LDA predicts that a neutral vacancy on the sodium sublattice (V(Na)) in rock-salt NaH (54-atom supercell) has a calculated widest gap near the Fermi level of 3.458 eV and a calculated gap between filled and empty levels of 0.000 eV. M06-2X predicts that CdRh2O4 (space group I4_1/amd) has a calculated widest gap near the Fermi level of 6.329 eV and a calculated gap between filled and empty levels of 6.329 eV. In the lab, Ga0.4Al0.6N (alloy, P63mc) shows a band gap of 5.0 eV (film, 10 K, band-edge photoluminescence peak). PBEsol gives a tin dopant on an aluminum site (Sn(Al)) (site 2 of 2) in ordered Ga0.4Al0.6N (space group Imm2) (site fraction 1/15) a calculated widest gap near the Fermi level of 2.596 eV and a calculated gap between filled and empty levels of 0.000 eV. HSE06 predicts that Lu3ScO6 (space group R-3) has a calculated widest gap near the Fermi level of 5.910 eV and a calculated gap between filled and empty levels of 5.910 eV. DD-RSH-CAM predicts that LaBiAl2O6 (space group Imm2) has a calculated widest gap near the Fermi level of 5.614 eV and a calculated gap between filled and empty levels of 5.614 eV. MS-B86bl gives Nb2Si25C27 (space group Imm2) (two solute atoms near each other) a calculated widest gap near the Fermi level of 1.287 eV and a calculated gap between filled and empty levels of 0.000 eV. HSE06+D3(BJ) predicts that an arsenic dopant on a selenium site (As(Se)) (site 3 of 3) in ordered GeS0.5Se1.5 (space group Cm) (16.7% As-doped) has a calculated widest gap near the Fermi level of 1.347 eV, a calculated gap between filled and empty levels of 1.347 eV, a net spin moment of the cell of 1 μB and a largest spin moment on one atom of 0.404 μB. In the lab, Cu2HgGeS4 (high-temperature orthorhombic, Pmn21) shows a band gap of 1.6 eV. r2SCANh predicts that stannite-type Cu2HgGeS4 has a calculated widest gap near the Fermi level of 0.914 eV and a calculated gap between filled and empty levels of 0.914 eV.